CePtSi₂ (#63), (001) face, 4.2 Å thick layer | PBE | mean nearest-neighbour distance 2.590 angstrom | film thickness measured between the outermost atomic centers 2.350 angstrom | separation of the closest pair of atoms 2.345 angstrom
TiSiC2 (P63mc), (11-20) surface, 6.3 Å film | PBEsol | VBM depth below vacuum 4.23 eV
WSBr (F-43m), (001) surface, 10.1 Å film | HSE06@PBE | calculated bandgap energy 1.49 eV
Cd₄S₂TeSe (#6) | PBE | mixing enthalpy with respect to P3m1 Cd₂SSe and P3m1 Cd₂STe 2.062 meV/atom
Ni6InSnBiSb (Pmm2) | PBE | calculated bandgap energy 0.00 eV
AlInCO (#156) | MACE-MPA-0 (machine-learned potential) (remark: without LO-TO splitting) | maximum zone-center phonon frequency (no LO-TO splitting) 687 1/cm
Sn₃SiGe₂C₂ (#156) | LDA (remark: doubtful: it includes the strain energy of another functional's geometry) | mixing enthalpy with respect to P3m1 Sn₃SiGe₄ and P3m1 Sn₃SiC₄ 70.56 meV/atom
WMoSi4 (P4/mmm) | r2SCAN | calculated bandgap energy 0.00 eV
BaAg₂Se₂ (#139), neutral silver vacancy (VAg), 25-atom supercell, elemental reference states | PET-OMAD-S (machine-learned potential) | formation energy E_f 0.33 eV
NbMoAs2 (P-6m2), (11-20) surface, 7.9 Å film | PBEsol | N(E) within ~0.2 eV of E_F 0.797 states/eV per atom
Tl₂VCS (#187), (11-20) face, 6.8 Å thick layer | LDA | calculated bandgap energy 0.00 eV
rocksalt MgO | PBE | mean atomic volume 9.8 A^3/atom [lab value: volume 9.33 Å³/atom (diffraction)]
Sr₂Sb₂BiP (#74) | r2SCAN | formation energy per atom -0.66 eV per atom
6H-ZnS, (10-10) face, 10.9 Å thick layer | PBEsol | VBM depth below vacuum 5.14 eV [lab value: ZnS (phase not stated): ionisation energy 7.5 eV (photothreshold)]
CaGaAl2As (P3m1), (11-20) surface, 4.2 Å film | LDA (remark: doubtful: it includes the strain energy of another functional's geometry) | γ_surf 0.83 J m-2
Bi₂Sb₂STe₅ (#8) | r2SCAN+D3(BJ) | cell length a 7.417 angstrom | lattice constant b 4.280 angstrom | lattice parameter c 20.42 angstrom
CsRbOs₄O₁₂ (#119) | r2SCAN | N(E) within ~0.4 eV of E_F 0.577 states/eV per atom
CdScInSe₄ (#16) | PBE | formation energy per atom -0.87 eV per atom
HfOS (#198), (001) face, 5.6 Å thick layer | LDA | VBM depth below vacuum 5.89 eV
Cu, (110)-oriented slab, thickness ~10 Å, Fe replacing the outermost Cu atoms | PBEsol (remark: doubtful) | N(E) within ~0.2 eV of E_F 0.636 states/eV per atom
C15 MgCu₂, substitutional lithium on the copper site (LiCu), sublattice concentration 1/16 | RPBE | N(E) within ~0.4 eV of E_F 0.379 states/eV per atom
Cs₅RbCl₆ (#164), neutral cesium vacancy (VCs) (site 1 of 3), supercell size: 36 atoms | HSE06 | calculated largest energy gap near the Fermi level 6.199 eV | calculated gap between the highest occupied and lowest unoccupied levels 0.000 eV | net magnetic moment of the simulation cell (spin only) 1 Bohr magnetons | maximum spin magnetic moment on a single atom 0.137 Bohr magnetons
In₃PAsSb (#156) | SevenNet-0 (machine-learned potential) | bulk elastic modulus 39 GPa
Cd₂P₃ (#12) | PBEsol | average distance from Cd to its 2 nearest neighbors 2.628 angstrom